Computed values

compound, symmetry, functional, mean atomic volume [Å3/atom], measured
defect chalcopyrite HgIn2Te4, I-4, revTPSS, 35.6, volume 33.81 Å³/atom (diffraction)
MgB₄, "Pnma, orthorhombic", HSE06 hybrid DFT, 8.8, volume 9.04 Å³/atom (diffraction)
CdCeCsSe₃, "Cmcm, orthorhombic", r2SCAN+rVV10, 32.9, "volume 32.91 Å³/atom (153 K, diffraction)"
lacunar spinel V₄GaSe₈, "F-43m, cubic", HSEsol, 20.3, volume 20.02 Å³/atom (diffraction)
A-La₂O₃, -, revPBE, 17.0, La2O3 (Ia-3): volume 18.62 Å³/atom (diffraction)
Nb₂K₃AsSe₁₁, "Cc, monoclinic", HSE06+D3, 25.8, volume 27.76 Å³/atom (diffraction)
Fe₃P, "I-4, tetragonal", r2SCAN meta-GGA, 11.3, -
α-BiB₃O₆, -, optB86b-vdW, 11.1, volume 11.13 Å³/atom (diffraction)